formula; space group; system; functional; remark; cell volume per atom [Å3/atom]; measured
monoclinic TiSi2O6; C2; -1% biaxial strain in the (100) plane; rigid-ion Morse (force field); -; 14; -
bcc W; -; +1% biaxial strain in the (001) plane; GFN1-xTB (tight binding); -; 17; unstrained W (Im-3m): volume 15.85 Å³/atom (diffraction)
monoclinic HfZrNbN3; P21/m; -; PET-OMat-S (machine-learned potential); -; 12; -
TaVO5; P2/m; +1% biaxial strain in the (001) plane; PET-MAD-S 1.6 (machine-learned potential); doubtful: it relaxed to a cell whose proportions differ from the given one's by over 8%; 16; unstrained TaVO5 (Pnma): volume 16.19 Å³/atom (diffraction)
hexagonal MoSeS; P-6m2; -; GFN1-xTB (tight binding); doubtful: it relaxed to a cell whose proportions differ from the given one's by over 8%; 19; -
Li3NbS4; P-43m; -; optB88-vdW; -; 27; -
pyrochlore Lu2Zr2O7; Fd-3m; -; r2SCAN; -; 13; -
rhombohedral CdBe4S5; R3m; -; PBEsol; -; 16; -
Ag2CoAl; P4/mmm; at 2 GPa; PBEsol; -; 14; -
tetragonal HfZr2Se6; I4/mmm; -; MACE-MPA-0 (machine-learned potential); -; 24; -
trigonal Al3AsSb2; P3m1; -; PET-OMAD-S (machine-learned potential); -; 27; -
Si3GeSn2; Cm; -2.25% uniaxial strain along [001]; MACE-MPA-0 (machine-learned potential); -; 25; -
Co2Ag3Cu11; P3m1; -; PET-OMat-S (machine-learned potential); -; 13; -
orthorhombic ordered Sc0.25In0.5Ga0.25N; Cmmm; +2.25% uniaxial strain along [001]; PET-OMat-S (machine-learned potential); -; 12; -
monoclinic ordered Ta0.5Nb0.5O2; P21/c; +2.4% biaxial strain in the (100) plane; r2SCAN; -; 12; -
hexagonal CaInAs; P63/mmc; -; MACE-MPA-0 (machine-learned potential); -; 26; -
orthorhombic AgCuAs2S2; Pmn21; -0.5% uniaxial strain along [100]; PBEsol; -; 21; -
monoclinic WCrO6; Pm; -; r²SCAN+rVV10; -; 14; -
cubic Mn3AlC; Pm-3m; spins ferromagnetic; PBE; -; 11; -
monoclinic ordered Hf0.5Zr0.25Ti0.25O2; P2; -; PBE; -; 14; -
hexagonal CuGe; P6/mmm; -; PBE; -; 16; -
Ta4GeC3; P-43m; -; PBE; -; 16; -
tetragonal Sr2TiRuO6; I4/m; +2.4% biaxial strain in the (001) plane; SevenNet-0 (machine-learned potential); -; 13; -
InSe; Pnnm; -; PBEsol; -; 26; -
hexagonal ordered Ge1.5Sn1.5N4; P-6; -; PBE; -; 15; -
rock salt InN; -; -; PBEsol; -; 13; InN (P63mc): volume 15.39 Å³/atom (diffraction)
orthorhombic Ba2SnTiO6; Amm2; -; SevenNet-l3i5 (machine-learned potential); -; 14; -
rhombohedral Ca2LaRuO6; R-3; -; SevenNet-l3i5 (machine-learned potential); -; 14; -
tetragonal Al2NP; P-4m2; -; r2SCAN; -; 15; -
CdZnSb4; F222; -; vdW-DF-cx; -; 30; -
orthorhombic SiO2; Fddd; -; PBEsol; -; 14; SiO2 (P3221): volume 12.56 Å³/atom (298 K, diffraction)
cubic ordered MgS0.5Se0.5; F-43m; -; PET-OMat-S (machine-learned potential); -; 25; -